Simulation summary

YScAl2O6 in P-3m1, on the lattice of YLuAl2O6
functional: mBJ
remark: doubtful
electron effective mass: 4.89 m_e

BaGa2H2 in P-3m1, -3% uniaxial strain along [0001]
functional: DFT-r2SCAN
lowest optical phonon at the zone centre (negative if imaginary): 105.4 cm⁻¹

tetragonal CaSrTi2O6 (calcium strontium titanium oxide) in P4mm, tetragonal
functional: DFT-r2SCAN
formation energy: -3.44 eV/atom

monoclinic Sr3Ge2As4 in P21/c, monoclinic
functional: PET-MAD-S 1.6 (machine-learned potential)
volume: 27.6 Å³/atom
measured: volume 27.21 Å³/atom (diffraction)

In3GaTeSe3 in Pm, -2.25% biaxial strain in the (001) plane, other dimensions held
functional: PBE+D3(BJ)
electron effective mass: 0.08 m_e

cubic Ag2CoSb (silver cobalt antimonide) in Fm-3m, cubic, at the lattice parameters of Ag2CoAl
functional: r2SCAN+rVV10
calculated band gap: 0.00 eV

CsCl-type CoGa, uniaxial strain ε = -0.8% along [111]
functional: DFT-PBE
calculated band gap: 0.00 eV

monoclinic SrCuOS in Pm, monoclinic, uniaxial strain ε = -2% along [100]
functional: MACE-MPA-0 (machine-learned potential)
energy relative to the unstrained cell: 1.270 meV/atom
uniaxial stress, positive in tension: -1.087 GPa

hexagonal K2Hg2AsSb in P-6m2, hexagonal
functional: MACE-MPA-0+D3(BJ) (machine-learned potential)
elastic constant C44: 13.43 GPa

Te-I
functional: DFT-PBE
remark: doubtful
bulk modulus: 24 GPa
measured: bulk modulus 19 GPa

monoclinic Sb2Ga2PAs3 in Pm, monoclinic
functional: DFT-r2SCAN
calculated smallest direct gap: 1.082 eV

NaPF4 in Cmcm
functional: DFT-r2SCAN
hole mass (harmonic mean over directions): 2.292 m_e

monoclinic Zr3Hf2O10 (zirconium hafnium oxide) in C2/m, monoclinic
functional: mBJ
electron effective mass: 1.29 m_e

tetragonal Ti-Co-Cu compound Ti2CoCu in P4/mmm, tetragonal
functional: DFT-PBE
remark: doubtful
largest spin moment on one atom: 0.703 μB

Zr5SiN8 in F-43m
functional: PBE0@PBE
calculated smallest direct gap: 2.731 eV

cubic perovskite CsPbI3
functional: PBEsol0
calculated smallest direct gap: 2.567 eV